- TiMnCu₂O₆ [P2/m, #10]: r2SCAN+U theoretical band gap 0.62 eV
- BiFeMoSbO7 [Cc]: HSE06 theoretical band gap 1.61 eV
- Al₂MgSe₄ [Pnma, #62]: HSE06 theoretical band gap 3.12 eV
- β-manganese thiogallate: r2SCAN theoretical band gap 2.36 eV; vs measured: MnGa2S4 (I-4): band gap = 3.47 eV (single crystal, in the basal plane, spectroscopic ellipsometry)
- PdScAs [F-43m, #216]: HSE06 theoretical band gap 0.76 eV
- CdLaLiTeO₆ [R3, #146]: r2SCAN+rVV10 theoretical band gap 3.18 eV
- VCd₂Cs₃S₆ [C2/c, #15], start: HSE06: GW (G0W0 from HSE06) theoretical band gap 2.70 eV
- GdFeO3-type RhBiO₃: HSE06 theoretical band gap 1.71 eV; vs measured: band gap = 1.3 eV (powder, diffuse reflectance)
- NiMg₂P₂ [I-4m2, #119]: r2SCAN+rVV10 theoretical band gap 0.00 eV
- chromium thiophosphate (CrPS₄) [C2/m, #12]: HSE06 theoretical band gap 2.21 eV; vs measured: optical gap = 1.4 eV (optical absorption edge)
- Y4O5 [P2]: r2SCAN theoretical band gap 0.56 eV
- copper(I) oxide (Cu₂O) [Fd-3m, #227]: r2SCAN theoretical band gap 1.28 eV; vs measured: Cu2O (phase not stated): band gap = 2.17 eV (4.2 K, direct, yellow exciton series limit, exciton absorption spectrum)
- CsBPO₄F [P3, #143]: HSEsol theoretical band gap 7.95 eV
- Heusler Ru2MnGa [Fm-3m]: r2SCAN theoretical band gap 0.00 eV
- Ni₂La₃SrN₄ [Amm2, #38]: PBEsol theoretical band gap 0.00 eV
- Cu₂Ge₂O₅ [Cmmm, #65]: r2SCAN theoretical band gap 0.61 eV
- AlCu₃As₂ [P3m1, #156]: r2SCAN+rVV10 theoretical band gap 0.00 eV
- V₅Si₄O₁₃F₂ [P1, #1]: HSE06 theoretical band gap 1.32 eV
- trirutile magnesium bismuthate: HSE06 theoretical band gap 1.09 eV; vs measured: band gap = 1.8 eV (powder, optical band gap)
- silicon dioxide (SiO₂) [P6₂22, #180]: HSE06 theoretical band gap 7.50 eV; vs measured: SiO2 (amorphous, fused silica): band gap = 9.0 eV (298 K)
- Lu₂MnO₃CN₂ [P-6m2, #187]: HSE06 theoretical band gap 2.51 eV
- AgK₂Sb [Cmcm, #63]: HSE06 theoretical band gap 1.69 eV
- RuNi₃Sb₃ [Cmcm, #63]: r2SCAN+rVV10 theoretical band gap 0.00 eV
- Mn₃Ni₂O₈ [P-1, #2]: r2SCAN theoretical band gap 1.19 eV